Calculated properties

* blythite (Mn$_5$Si$_3$O$_{12}$): vdW-DF-cx total magnetic moment per atom 0.15 μ_B/atom
* gadolinium orthoferrite (GdFeO3): optB88-vdW (remark: in its own antiferromagnetic order) total magnetic moment per atom 0.00 μ_B/atom; vs experiment: saturation moment per atom = 0.0098 μB (orthoferrite, in a saturating field, weak ferromagnetic moment of canted antiferromagnet)
* Yb$_2$CdS$_4$ thiospinel: HSE06+D3 (remark: in its own antiferromagnetic order) total magnetic moment per atom 0.00 μ_B/atom
* GdAl2 (space group Fd-3m): LDA total magnetic moment per atom 2.45 μ_B/atom; vs experiment: saturation moment per atom = 2.37 μB
* BaV6O11 (space group P63/mmc): BEEF-vdW total magnetic moment per atom 0.56 μ_B/atom
* Heusler Ni$_2$VGa: HSEsol total magnetic moment per atom 0.18 μ_B/atom
* CsGdZnTe$_3$ (space group Cmcm): RPBE (remark: in its own antiferromagnetic order) total magnetic moment per atom 0.00 μ_B/atom
* half-Heusler MnPtSn: r2SCAN total magnetic moment per atom 1.33 μ_B/atom; vs experiment: saturation moment per atom = 1.17 μB (C1b)
* strontium copper oxychloride (space group I4/mmm): HSE06+D3 (remark: in its own antiferromagnetic order) total magnetic moment per atom 0.00 μ_B/atom
* cuprous chromite (space group R$\bar{3}$m): rVV10 (remark: in its own antiferromagnetic order) total magnetic moment per atom 0.00 μ_B/atom
* uranium nitride (space group Fm$\bar{3}$m): vdW-DF3-opt2 total magnetic moment per atom 0.63 μ_B/atom
* chromium tetraphosphide (space group C2/c): HSEsol (remark: in its own antiferromagnetic order) total magnetic moment per atom 0.00 μ_B/atom
* Cu2O(SO4) (space group C2/m): PBE+D3 (remark: in its own antiferromagnetic order) total magnetic moment per atom 0.00 μ_B/atom; vs experiment: CuS0.5O2.5 (alloy, C2/m): saturation moment per atom = 0.0575 μB (along b, 1.5 K, neutron diffraction)
* CaCuP$_2$O$_7$ (space group P2$_1$/c): HSE06 (remark: in its own antiferromagnetic order) total magnetic moment per atom 0.00 μ_B/atom
* lacunar spinel GaNb$_4$S$_8$: LDA total magnetic moment per atom 0.00 μ_B/atom
* beta-tungsten oxide (W$_{10}$O$_{29}$): BEEF-vdW total magnetic moment per atom 0.00 μ_B/atom
* CaCu5-type lanthanum pentanickel (space group P6/mmm): PBE total magnetic moment per atom 0.24 μ_B/atom
* CuSiO$_3$·H$_2$O (space group R$\bar{3}$): r2SCAN+D3 (remark: in its own antiferromagnetic order) total magnetic moment per atom 0.00 μ_B/atom
* covellite copper(II) sulfide (space group P6$_3$/mmc): LAK total magnetic moment per atom 0.00 μ_B/atom
* D022 VPt$_3$: revPBE+D3 (remark: in its own antiferromagnetic order) total magnetic moment per atom 0.00 μ_B/atom; vs experiment: saturation moment per atom = 0.025 μB (4.2 K, high-field magnetization to 150 kOe)
* tetragonal Mn2Sb (space group P4/nmm): r2SCAN total magnetic moment per atom 0.29 μ_B/atom; vs experiment: saturation moment per atom = 0.627 μB (tetragonal)
* CoBr2 (space group P-3m1): r2SCAN+U+rVV10 (remark: in its own antiferromagnetic order) total magnetic moment per atom 0.00 μ_B/atom
* cerium hexaboride (space group Pm$\bar{3}$m): vdW-DF3-opt2 total magnetic moment per atom 0.11 μ_B/atom
* erbium orthoferrite (space group Pnma): B3LYP (remark: in its own antiferromagnetic order; 4f moments left out) total magnetic moment per atom 0.00 μ_B/atom